Simulation summary

Task: estimate the vdW-DF-cx result for YFe3 [R-3m] (+2% biaxial strain in the (0001) plane).
Answer: D(E) averaged from about 0.4 eV below to about 0.4 eV above E<sub>F</sub> 1.068 states/eV per atom, electron spin polarization in an energy window around E<sub>F</sub> -12.90 % and largest atomic spin magnetic moment 1.961 Bohr magnetons
Experimentally, unstrained YFe3 (R-3m) has an ordered moment of 1.77 μB (polycrystal, for Fe, 2 K, mean over Fe sites).

Q: What does DFT (PBEsol) give for Hf<sub>2</sub>TiVN<sub>4</sub> [P4mm, no. 99]?
A: The D(E) averaged from about 0.2 eV below to about 0.2 eV above E<sub>F</sub> is 0.494 states/eV per atom.